formula	space group	system	theory	remark	volume [Å^3/atom]	experimental value
rhombohedral Fe3SeO6	R3, #146	-	r2SCAN	-	11.1	-
monoclinic GeBiTe2	P2/m, #10	P2/m order with 67% unlike pairs	PET-OMAD-S (machine-learned potential)	doubtful: it relaxed to a cell whose proportions differ from the given one's by over 8%	29.6	-
tetragonal Zn3Ge	I4/mmm, #139	-	PET-OMat-S (machine-learned potential)	-	16.4	-
CuPt-ordered InGaAs2	-	-	PBEsol	-	25.5	-
trigonal Al4TeSe2S	P3, #143	-	PET-OMat-S+D3(BJ) (machine-learned potential)	-	25.2	-
orthorhombic Ag3Cu3Sn2	Pmm2, #25	-	MACE-MPA-0 (machine-learned potential)	-	17.1	-
orthorhombic Si2GeSn	Pmm2, #25	-1.6% biaxial strain in the (001) plane	PBE	-	24.2	-
trigonal In3GaSe4	P3m1, #156	+2.4% uniaxial strain along [1-100]	PBE+D3(BJ)	-	28.5	-
hexagonal TaB2	-	-	PBE	-	9.2	volume = 8.90 Å³/atom (diffraction)
cubic Rb2SiF6	Fm-3m, #225	-	SevenNet-0 (machine-learned potential)	-	17.7	-
super-tetragonal BiFeO3	-	-	rev-vdW-DF2	-	13.1	BiFeO3 (R3c): volume = 12.47 Å³/atom (295 K, diffraction)
W3MoSe6Te2	Pmm2	-2% uniaxial strain along [001]	PBE+D3(BJ)	-	20.7	-
monoclinic LiSbSe2	Cm, #8	-	PBEsol	-	23.1	-
orthorhombic LuRhCo	Imma, #74	+3% biaxial strain in the (001) plane	PBEsol	-	15.7	-
tetragonal Hf2TiO6	I4/mmm, #139	at 4 GPa	CHGNet 0.3.0 (machine-learned potential)	-	10.3	-
Na2TaNbO6	P4/mmm	+3.6% uniaxial strain along [110]	PET-OMat-S (machine-learned potential)	-	12.9	-